Simulation summary

Pb2SnS3 (P21/m), point defect Al_{Pb} (site 2 of 2), substituted fraction x = 1/8
functional: PBE
energy of substitution: -0.06 eV

NaYS2 (R-3m), Cd substituting for Na, 1 in 7
functional: PBE
energy of substitution: 2.66 eV

Pr2TiAlO6 (R-3)
functional: MACE-MPA-0 (machine-learned potential)
ΔHf: -3.33 eV per atom

1T-HfSe2 (P-3m1), sheet, 2 layers
functional: PBE
E_vac − E_CBM: 5.03 eV

W4Se5S3 (Cm), point defect Bi_{Se} (site 3 of 5), substituted fraction x = 1/10
functional: PBE+D3(BJ)
remark: doubtful: the moment doesn't fit the electron count, so bands are partly filled on this k-mesh
total magnetic moment per cell: 0.752 μB
highest spin moment of any atom: 0.083 μB

ZnSnO3 (001) surface (C2/m), 11.8 Å thick
functional: PBE+D3(BJ)
E_vac − E_CBM: 5.88 eV

InGaAlP3 (P3m1), (11-20) surface, 7.9 Å film
functional: PBEsol
valence band maximum below the vacuum level: 5.48 eV

rhombohedral perovskite LaAlO3
functional: r²SCAN+D4
V/N: 10.8 Å³ per atom
measured: volume 10.85 Å³/atom (diffraction)

PdAg3 (P-6m2)
functional: MACE-MPA-0 (machine-learned potential)
V/N: 17.3 Å³ per atom

MoGeC2 (11-20) surface (P3m1), 8.0 Å thick
functional: r2SCAN
remark: doubtful: it includes the strain energy of another functional's geometry
γ_surf: 1.98 J m-2

PtAgCuZn (Pmm2)
functional: r2SCAN
near-Fermi-level density of states (DOS, window half-width ≈ 0.4 eV): 0.292 states/eV per atom

Ba2OS (R-3m)
functional: PBEsol
unit-cell edge length a: 4.149 Å
unit cell dimension c: 20.62 Å